Simulation summary

| Formula | Symmetry | System | expt. | Method | Remark | Result |
|---|---|---|---|---|---|---|
| InAl3C3 | P-6m2 | Sn on the Al site (4-fold site), x_Sn = 16.7% | - | PBEsol | - | density of states within about 0.4 eV of the Fermi energy 0.209 states/eV per atom |
| TiBrCl(100) slab | P4/nmm | film 6.6 angstroms in thickness | - | SevenNet-l3i5 (machine-learned potential) | - | surface energy -0.07 J/m2 |
| SC16 GaAs(110) slab | - | film 9.7 angstroms in thickness | GaAs (F-43m): electron affinity 4.07 eV (single crystal, (110) face, photoelectric threshold minus gap) | HSE06 | - | EA 4.06 eV |
| Cd3Zn2S3Se2 | R3m | - | - | LDA | - | effective mass of electrons 0.10 m₀ |
| GeCrTe3 | - | Al on the Cr site in a sheet, substitution level 1/6 | - | rSCAN | - | calculated widest DOS gap near the Fermi level EF 0.711 eV; calculated HOMO-LUMO energy gap ΔEHL 0.711 eV |
| Ruddlesden-Popper Ba2SnO4 | I4/mmm | - | - | GLLB-SC | - | calculated Eg^dir 5.981 eV |
| HfPdSi(001) slab | Pnma | film 11.4 angstroms in thickness | - | HSE03 | doubtful: the step to a band edge, which was taken from another method's bands, may not hold here | calculated bandgap 0.00 eV |
| ordered Ga0.2Al0.8Sb(100) slab | Imm2 | film 4.4 angstroms in thickness | - | r2SCAN | doubtful: it includes the strain energy of another functional's geometry | surface energy 0.53 J/m2 |
| Hf3C2N | I4/mmm | - | - | PET-MAD-S 1.6 (machine-learned potential) | - | frequency of the lowest Γ-point optical mode (negative values denote imaginary frequencies) 113.4 cm^-1 |
| alpha-quartz SiO2 | P3121 | (0001) surface, 7.4 Å film | SiO2 (quartz, P3121): mean surface energy 0.78 J/m² (powder) | optB88-vdW | doubtful: it includes the strain energy of another functional's geometry | surface energy 2.41 J/m2 |
| HfSeS | Cm | - | - | HSE06@PBE | - | calculated bandgap 1.62 eV |
| In4TeSe2S | P3m1 | - | - | LDA | - | calculated HOMO-LUMO energy gap ΔEHL 0.130 eV |
| MgTaNbO6 | P42nm | neutral antisite Nb on the Ta sublattice, 36-atom simulation cell | - | HSE06@PBE | doubtful: the cells may differ in a second way, such as a distortion that only some of them made, so their differences needn't come from the stated change | calculated widest DOS gap near the Fermi level EF 4.533 eV; calculated HOMO-LUMO energy gap ΔEHL 4.533 eV |
| zinc blende AlAs | - | Si on the Al site, substitution level 1/16 | - | r2SCAN | - | a 5.666 Å; average distance from the dopant site to its 4 nearest neighbors 2.413 Å; ΔV_atom/V_atom -0.521 % |
| GeSi5 | C2/m | As on the Ge site, substitution level 1/6 | - | LDA | doubtful: it includes the strain energy of another functional's geometry | substitution energy 0.36 eV |
| Pd | Fm-3m | (111) surface, 6.7 Å film | Pd (fcc, Fm-3m): mean surface energy 2.1 J/m² | RPBE | doubtful: it includes the strain energy of another functional's geometry | surface energy 1.09 J/m2 |
| FeSi-type RuSi | P213 | neutral antisite Ru on the Si sublattice, 32-atom supercell, Si-rich conditions | - | SevenNet-0 (machine-learned potential) | - | formation energy E_f 3.41 eV |
| TaNbBr5Cl3 | P1 | - | - | PBE+D3(BJ) | doubtful | relative permittivity εr (electronic contribution, averaged over directions) 5.010 |
| LaAsO3(001) slab | P21/m | film 6.1 angstroms in thickness | - | PET-OMat-S (machine-learned potential) | - | surface energy 0.37 J/m2 |
| MgZn5S2Se3Te | Pm | - | - | r2SCAN | - | effective mass of electrons 0.16 m₀ |
| In2Ga4As5N | Cm | - | - | PBE | - | volume per atom 23.2 Å³/atom |
| ThNiIn | P31m | Mg on the In site, substitution level 1/9 | - | PBEsol | - | density of states within about 0.4 eV of the Fermi energy 0.674 states/eV per atom |
| YRe2 | P63/mmc | (10-10) surface, 14.1 Å film | - | PET-MAD-S 1.6 (machine-learned potential) | - | surface energy 2.25 J/m2 |
| PbCdTe2 | R-3m | - | - | PBEsol | - | density of states within about 0.2 eV of the Fermi energy 0.126 states/eV per atom |
| Zn6S5Se | P3m1 | Sb on the S site (site 3 of 5), substitution level 1/20 | - | PBE+D3 | doubtful: it includes the strain energy of another functional's geometry | substitution energy 3.40 eV |
| C54 TiSi2(100) slab | - | film 3.6 angstroms in thickness | - | PBEsol | doubtful: it includes the strain energy of another functional's geometry | surface energy 2.17 J/m2 |
| Bi2Sb2SeTe5(010) slab | Cm | film 8.6 angstroms in thickness | - | PBE | - | calculated bandgap 0.60 eV |
| W2Mo5 | C2/m | - | - | EAM (force field) | without LO-TO splitting | ω_max(Γ) 274 cm^-1 |
| MgGeN2(11-20) slab | P3m1 | film 4.9 angstroms in thickness | - | PBE | - | surface energy 1.22 J/m2 |
| Y2AlSi2 | Immm | - | a = 4.05, b = 5.748, c = 8.663 Å (diffraction, on the paper's own axes) | PBEsol | - | a 4.050 Å; b-axis lattice constant 5.659 Å; c 8.654 Å; ρ_calc 4.370 g/cm³; mean nearest-neighbour distance 2.665 Å; min. internuclear distance 2.389 Å |
| CrB-type TaB(001) slab | - | film 6.3 angstroms in thickness | bulk TaB (Cmcm): band gap 0 eV (a metal, no gap) | WC | - | calculated bandgap 0.00 eV |
| PdNiGe2(100) slab | Pmn21 | film 3.6 angstroms in thickness | - | PBEsol | - | density of states within about 0.2 eV of the Fermi energy 0.607 states/eV per atom |